{"compound": "B2 LiMg", "space_group": "#221", "method": "PET-MAD-S 1.6 (machine-learned potential)", "volume [Å³ per atom]": 20.2}
{"compound": "cubic LaAlO3", "method": "PBEsol", "remark": "doubtful", "hole mass (harmonic mean over directions) [m_e]": 0.877}
{"compound": "Ag2PdSn", "space_group": "#6", "method": "MACE-MPA-0 (machine-learned potential)", "lowest optical phonon at the zone centre (negative if imaginary) [cm⁻¹]": 39.28}
{"compound": "ScGaO3", "space_group": "#155", "system": "keeping the InGaO3 lattice", "method": "revPBE", "calculated smallest direct gap [eV]": 2.904}
{"compound": "MgNb2O6", "space_group": "P21/c", "method": "HSE06@PBE", "calculated band gap [eV]": 5.18, "measured": "MgNb2O6 (Pbcn): optical gap 4.2 eV (single crystal, 15 K, optical absorption edge)"}
{"compound": "Ta3CN2", "space_group": "Imm2", "method": "PBEsol", "volume [Å³ per atom]": 11.5}
{"compound": "GeSiO4", "space_group": "P321", "system": "+2% uniaxial strain along [0001], other dimensions held", "method": "rigid-ion Morse (force field)", "energy relative to the unstrained cell [meV/atom]": 4.473, "uniaxial stress, positive in tension [GPa]": 3.912}
{"compound": "rutile GeO2", "system": "P = 9 GPa", "method": "PBE+SOC", "electron effective mass [electron masses]": 0.26}
{"compound": "Na3WN3", "space_group": "#9", "system": "(010) biaxial strain, ε∥ = +1.5%, ε⊥ = 0", "method": "PBEsol", "remark": "doubtful", "hole mass (harmonic mean over directions) [m_e]": 3.275}
{"compound": "LiYF4", "space_group": "#166", "method": "PET-MAD-S 1.6 (machine-learned potential)", "bulk modulus [GPa]": 56, "measured": "LiYF4 (I41/a): bulk modulus 81 GPa"}
{"compound": "GeBi2Te4", "space_group": "#119", "method": "PET-OMat-S (machine-learned potential)", "volume [Å³ per atom]": 34.2, "measured": "GeBi2Te4 (R-3m): volume 29.61 Å³/atom (diffraction)"}
{"compound": "ordered ZnSe0.5Te0.5", "space_group": "#156", "method": "Stillinger-Weber (force field)", "elastic Debye temperature [K]": 276.6}